Simulation summary

r²SCAN+rVV10 predicts that MnC6O2N10H8 (Aea2) has an atomic volume of 9.4 A^3/atom. In the lab, it shows a volume of 9.71 Å³/atom (113 K, diffraction).